DFT results

When a thin film exposing the (110) face of MgZrZn2 (with a thickness of about 12 Å) is calculated with HSE06 hybrid DFT, the calculated electronic band gap is 0.00 eV. We ran HSE06 hybrid DFT on a (10-10)-oriented alpha-uranic oxide surface (space group P-3m1) (9.8 Å thick layer) and found that its calculated electronic band gap is 2.94 eV. Experimentally, UO3 (P-3m1) has a band gap of 2.26 eV (film, UV-vis spectroscopy). We ran HSE06 hybrid DFT on a thin film exposing the (10-10) face of MgZrAl (thickness ≈ 14 Å, indices referred to the ordered cell) and found that its calculated electronic band gap is 0.00 eV. We ran HSE06 hybrid DFT on Mn2AlGaGe2 (space group Imma) and found that its calculated electronic band gap is 0.00 eV. We ran GW (G0W0@r2SCAN) on a (111)-oriented Rb2ZrBr6 surface (space group Fm-3m) (18.4 Å thick layer) and found that its calculated electronic band gap is 5.54 eV. We ran rVV10 on an ultrathin sheet of silicon monophosphide (space group R3m) (layer count 2) and found that its calculated electronic band gap is 0.96 eV. In the lab, bulk SiP (Cmc21) shows a band gap of 1.71 eV. When a (110)-oriented Pd8Zn2Sb surface (space group C2/m) (7.7 Å thick layer) is calculated with HSE06 hybrid DFT, the calculated electronic band gap is 0.00 eV. When zirconium(IV) selenide (space group P63mc) is calculated with TASK, the calculated electronic band gap is 1.21 eV. In experiments on ZrSe2 (P-3m1), the band gap is 1.18 eV. We ran optB88-vdW on Hf3P (space group I-4) and found that its calculated electronic band gap is 0.00 eV. We ran rVV10 on an ultrathin sheet of manganese(II) fluorosulfate (space group P-3) (1L) and found that its calculated electronic band gap is 2.63 eV. When a (100)-oriented α-divanadium pentoxide surface (space group Pmmn) (8.8 Å thick layer) is calculated with HSEsol, the calculated electronic band gap is 3.02 eV. In experiments on bulk V2O5 (Pmmn), the band gap is 2.2 eV (indirect). When In3B2P2As3 (space group Imm2) is calculated with r2SCAN meta-GGA, the calculated electronic band gap is 0.00 eV.